HSE06 predicts that a neutral H interstitial in Eu<sub>2</sub>SO<sub>6</sub> (space group C2/c) (calculated in a cell of 36 atoms) (remark: doubtful: the run may have ended in a false, metastable or unconverged electronic or spin state) has a DOS within ~0.4 eV of E<sub>F</sub> of 0.234 states/eV per atom and a max. atomic spin moment m<sub>s</sub> of 6.144 Bohr magnetons.
r²SCAN gives Pb substituting for Na in NaTl2MnCl6 (space group I4/m) (1 in 5) an a-axis lattice constant of 7.006 Å, a length of lattice vector c of 10.76 Å, a mean distance between the dopant and its 6 nearest neighbours of 2.798 Å and a relative change in mean atomic volume of 2.410 %.
HSE06 predicts that a neutral Ru-on-Y antisite defect (14-fold site) in Y<sub>4</sub>RuPt<sub>3</sub> (space group P4/mmm) (32 atoms per supercell, pure elements as reference) (remark: doubtful: it includes the strain energy of another functional's geometry) has an energy of formation of 4.0 eV.
r²SCAN predicts that S-site P (4-fold site) in Sc<sub>3</sub>S<sub>4</sub> (space group Cmmm) (6.25% P doping) has a DOS within ~0.4 eV of E<sub>F</sub> of 0.238 states/eV per atom.
PBEsol gives a neutral vacancy on the Pd sublattice (site 1 of 2) in Sc<sub>5</sub>Pd<sub>4</sub>Au (space group P4/mmm) (40 atoms per supercell, pure elements as reference) (remark: doubtful) an energy of formation of 2.2 eV.
HSE06 predicts that a neutral vacancy on the Pd sublattice (site 1 of 5) in Pd<sub>12</sub>In<sub>3</sub>Sb (space group P4/mmm) (calculated in a cell of 32 atoms) has a DOS within ~0.4 eV of E<sub>F</sub> of 0.344 states/eV per atom.
vdW-DF3-opt2 gives a neutral F interstitial in TiPt3Se8 (space group P-3m1) (36-atom cell) a DOS within ~0.4 eV of E<sub>F</sub> of 0.197 states/eV per atom.
PET-OMAD-S (machine-learned potential) gives a neutral vacancy on the Ag sublattice (4-fold site) in BaMg<sub>2</sub>Ag<sub>4</sub>Zn (space group R-3m) (32 atoms per supercell, pure elements as reference) an energy of formation of 0.3 eV.
PBEsol gives MnIr<sub>5</sub> (space group Cmmm) a B<sub>0</sub> of 341 GPa.
HSE06 gives RbK3C4O4 (space group Amm2) a volume per atom of 17 A^3/atom.
r²SCAN gives A-type lutetium(III) oxide a G<sub>VRH</sub> of 49.45 GPa, a Young's modulus (Voigt–Reuss–Hill average) of 135.0 GPa, a C<sub>11</sub> of 280.6 GPa, a C<sub>12</sub> of 160.4 GPa, a C<sub>13</sub> of 112.0 GPa and a C<sub>33</sub> of 204.1 GPa. Experiment gives Lu2O3 (Ia-3) a Young's modulus of 204 GPa (powder, sonic resonance). Experiment gives Lu2O3 (Mn2O3 type, Ia-3) a shear modulus of 69.31 GPa (polycrystal, 293 K, 96% dense, resonance).
PBEsol gives Sn<sub>4</sub>CdHg<sub>3</sub>S<sub>8</sub> (space group P-3m1) an E<sub>form</sub> of -0.2 eV per atom.
HSE12s predicts that the (010) surface of In4GaTe5 (space group Immm) (12.3 Å film) (remark: doubtful) has a DOS within ~0.2 eV of E<sub>F</sub> of 0.275 states/eV per atom.
optB86b-vdW gives CsRbV<sub>2</sub>N<sub>4</sub> (space group F-43m) (remark: doubtful: the cell and its end members may not have kept one structure) a ΔH<sub>mix</sub> relative to RbVN<sub>2</sub> (I-42d) and CsVN<sub>2</sub> (I-42d) of 3.428 meV/atom.
r²SCAN predicts that the (100) surface of HgTlCl (space group P4/nmm) (10.9 Å film) (remark: doubtful) has a film thickness (nucleus to nucleus) of 9.597 Å.
LDA gives Si-site Zn in vanadium disilicide (VSi<sub>2</sub>) (space group P3<sub>2</sub>12) (1 in every 18 substituted) (remark: doubtful: it includes the strain energy of another functional's geometry) a substitution energy of 1.1 eV.